C5H12N2O (P21/c): theory against experiment

Volume
- expt.: 8.62 Å³/atom (293 K, diffraction)
- calculated, r2SCAN+rVV10: 7.8 Å³/atom